First-principles data

Compound & Space group & System & Method & Result & experiment \\
\hline
β-K2SO4-type Cs$_{2}$SeO$_{4}$ (001) & - & - & r²SCAN & surface energy 0.20 J/m² & - \\
monoclinic GdBi$_{3}$Fe$_{4}$O$_{12}$ & Pm, No. 6 & - & r²SCAN+U & density 8.36 g/cm³; energy above competing phases 21 meV/atom & - \\
MgCoO2 & P21/m & - & r²SCAN+U & bulk modulus 179 GPa & - \\
monoclinic Ba$_{2}$Zn(PO$_{4}$)$_{2}$ (20$\bar{1}$) & C2/m, No. 12 & - & r²SCAN & surface energy 0.53 J/m² & - \\
LiNb6Cl19 & Pmma & - & HSE06 & computed band gap 1.68 eV & - \\
X2-Y2SiO5 & C2/c & - & r²SCAN & bulk modulus 99 GPa & bulk modulus 108 GPa (X2, ceramic) \\
GaP & - & - & r²SCAN+rVV10 & net moment 0.00 μB per atom & - \\
hexagonal InTi$_{4}$N$_{3}$ & P6$_{3}$/mmc, No. 194 & - & r²SCAN & net moment 0.00 μB per atom & - \\
tetragonal MgPd$_{4}$H$_{4}$ (121) & I4/m, No. 87 & - & r²SCAN & work function 4.82 eV & - \\
rhombohedral AgRhS$_{2}$ & R3m, No. 160 & - & r²SCAN & shear modulus 28 GPa; Young's modulus 77 GPa & - \\
rhombohedral LiCuF$_{2}$ & R$\bar{3}$m, No. 166 & - & r²SCAN & net moment 0.00 μB per atom & - \\
Mn2Co21B6 & Fm-3m & - & r²SCAN & computed band gap 0.00 eV & - \\
tetragonal LiBeP & P4/nmm, No. 129 & - & r²SCAN & volume 13.0 Å³ per atom & volume 13.15 Å³/atom (diffraction) \\
tetragonal ZrSiO$_{4}$ & I4$_{1}$/amd, No. 141 & - & a learned potential, quasi-harmonic to first order, on a structure that the potential relaxed and DFT didn't & thermal expansion along c at 300 K by a learned potential 4.1 10⁻⁶/K & linear thermal expansion coefficient 5.4 10⁻⁶/K (along c, 293 to 793 K, quoted from Bayer) \\
orthorhombic RbSe$_{4}$ & Pbcm, No. 57 & - & HSE06 & computed least direct gap 1.68 eV; computed band gap with spin-orbit coupling 1.52 eV & - \\
orthorhombic NaPd$_{3}$H$_{2}$ & Cmmm, No. 65 & - & r²SCAN & net moment 0.00 μB per atom & - \\
CuMnTeO6 & P42nm & (110) surface & r²SCAN & surface energy 0.87 J/m² & - \\
rhombohedral ErMg$_{3}$Ni$_{8}$ (01$\bar{1}$8) & R3m, No. 160 & without spin polarization & r²SCAN & surface energy 1.91 J/m² & - \\
rhombohedral Ge$_{4}$As$_{2}$Te$_{7}$ (0001) & R$\bar{3}$m, No. 166 & - & r²SCAN+rVV10 & ionization potential 4.48 eV & - \\
NaCl (100) & - & - & r²SCAN & ionization potential 7.01 eV & NaCl (Fm-3m): ionisation energy 9 eV \\
monoclinic CuSi$_{2}$P$_{3}$ & Cc, No. 9 & - & r²SCAN & energy of formation -0.28 eV per atom & - \\
Ruddlesden-Popper Sr$_{3}$Mo$_{2}$O$_{7}$ & - & - & r²SCAN & largest atomic moment 0.82 μB; magnetisation 0.00 T; size of the spin polarisation at Fermi level 0.00 %; lead of parallel spins over the best other order -135 meV per magnetic atom & - \\
monoclinic LaTi$_{2}$Pd$_{2}$ (100) & C2/m, No. 12 & - & r²SCAN & surface energy 1.28 J/m² & - \\
tetragonal GaIr$_{2}$O$_{6}$ & P4$_{2}$/mnm, No. 136 & - & r²SCAN & volume 10.4 Å³ per atom & - \\